Compound, Space group, System, expt., Functional, Remark, Result
InAl4BN6, P3m1, -, -, SevenNet-0 (machine-learned potential), -, formation enthalpy -0.9 eV/atom
trigonal Mo2W, P-3m1, -, -, DFT-r2SCAN, -, lowest zone-centre optic mode frequency (negative when imaginary) 181.1 cm^-1
orthorhombic Cu4AuPd3, Pmm2, uniaxial strain ε = -2% along [001], -, PET-OMat-S (machine-learned potential), -, strain energy per atom 2.707 meV/atom; uniaxial stress (tension positive) -3.293 GPa
hexagonal Rh6ZrCaSi4, P6/mmm, -, -, DFT-PBEsol, doubtful, DOS within ~0.4 eV of E_F 0.369 states/eV per atom
monoclinic ZrO2, P21/c, +0.75% biaxial strain in the (001) plane, unstrained ZrO2 (P21/c): volume 11.74 Å³/atom (diffraction), SevenNet-l3i5 (machine-learned potential), -, V/N 12 Å³/atom
anatase-type stannic oxide, -, -, -, DFT-r2SCAN, doubtful, hole effective mass (harmonic mean over directions) 3.293 m0
monoclinic Sn4Cu3Au, C2/m, -, -, DFT-PBEsol, -, formation enthalpy -0.1 eV/atom
trigonal lanthanum lutetium oxide, P3m1, uniaxial strain ε = +1.5% along [11-20], -, PET-OMat-S (machine-learned potential), -, strain energy per atom -0.388 meV/atom; uniaxial stress (tension positive) -0.403 GPa
hexagonal Ag5Ba, P6/mmm, under biaxial strain of -1.6% in the (0001) plane, -, PET-OMat-S (machine-learned potential), -, strain energy per atom 2.499 meV/atom; half-trace of the in-plane stress tensor (compression negative) -1.106 GPa
tetragonal Ga2YLaO6, P4/mmm, -, -, DFT (LDA), -, V/N 11 Å³/atom
TiTaC2, P4/mmm, -, -, r²SCAN+rVV10, -, formation enthalpy -1.0 eV/atom
monoclinic MoSSe, Cm, "ε_biax = +1.5% in the (100) plane, all other strains zero", -, PBE+D3(BJ), -, hole effective mass (harmonic mean over directions) 0.787 m0; strain energy per atom 6.006 meV/atom; half-trace of the in-plane stress tensor (compression negative) 3.579 GPa
orthorhombic Sn4CuAg11, Fmm2, under biaxial strain of +1.5% in the (010) plane, -, DFT-PBE, -, DOS within ~0.4 eV of E_F 0.267 states/eV per atom; strain energy per atom 2.982 meV/atom; half-trace of the in-plane stress tensor (compression negative) 1.690 GPa
hexagonal Ga2TeSe, P-6m2, -, -, optB86b-vdW, doubtful: it includes the strain energy of another functional's geometry, formation enthalpy -0.4 eV/atom
orthorhombic W3Ta, Ama2, uniaxial strain ε = +2.25% along [001], -, EAM (force field), -, strain energy per atom 6.997 meV/atom; uniaxial stress (tension positive) 5.913 GPa
cubic lanthanum titanium trioxide, -, under biaxial strain of -2.4% in the (001) plane, unstrained LaTiO3 (Pm-3m): volume 12.05 Å³/atom (diffraction), PET-MAD-S 1.6 (machine-learned potential), -, V/N 12 Å³/atom
monoclinic SnSSe, P2/m, uniaxial strain ε = +1% along [001], -, PBE+D3(BJ), "doubtful: the pseudopotential, basis or grid may have caused an error", lowest zone-centre optic mode frequency (negative when imaginary) 61.40 cm^-1
hexagonal MoZrNb2Ta2N6, P-6, -, -, DFT-PBEsol, -, formation enthalpy -1.3 eV/atom
SnSi11, R3, +3% biaxial strain in the (0001) plane, -, DFT-HSE06, -, calculated smallest valence-to-conduction band gap at the same k-point 0.984 eV
orthorhombic CoIrRuNb, Pmmm, -, -, DFT-r2SCAN, -, V/N 14 Å³/atom
zincblende SiSn, -, -, -, DFT-r2SCAN, -, hole effective mass (harmonic mean over directions) 0.110 m0
tetragonal Th2SbN2, I4/mmm, under biaxial strain of -3% in the (001) plane, -, DFT-r2SCAN, -, DOS within ~0.2 eV of E_F 0.168 states/eV per atom; strain energy per atom 26.21 meV/atom; half-trace of the in-plane stress tensor (compression negative) -6.318 GPa
rhombohedral scandium(III) chloride, R-3, "ε_biax = +4.5% in the (0001) plane, all other strains zero", -, r²SCAN+rVV10, -, lowest zone-centre optic mode frequency (negative when imaginary) 75.83 cm^-1
monoclinic NbTaV2O8, C2/m, -, -, DFT (LDA), -, min. O–1NN distance 1.948 Å; distance from O to its farthest first-shell neighbor 2.003 Å